Simulation summary

## orthorhombic Al2 Ba1 Mg1 Si1 [Imm2], (010)-oriented surface, 9.2 Å film
HISS results
calculated band gap: 0.00 eV

## AuCuF6 [P21/c]
HISS results
calculated band gap: 0.38 eV

## orthorhombic Cd2 Hg1 S2 Te6 Zn5 [Amm2]
TPSSh results
calculated band gap: 1.39 eV

## orthorhombic silver gallate (AgGaO$_2$) [Pna2$_1$], (010)-oriented surface, 7.1 Å film
DFT-HSE06 results
calculated band gap: 2.13 eV
experiment: bulk AgGaO2 (Pna21): band gap = 2.2 eV (powder)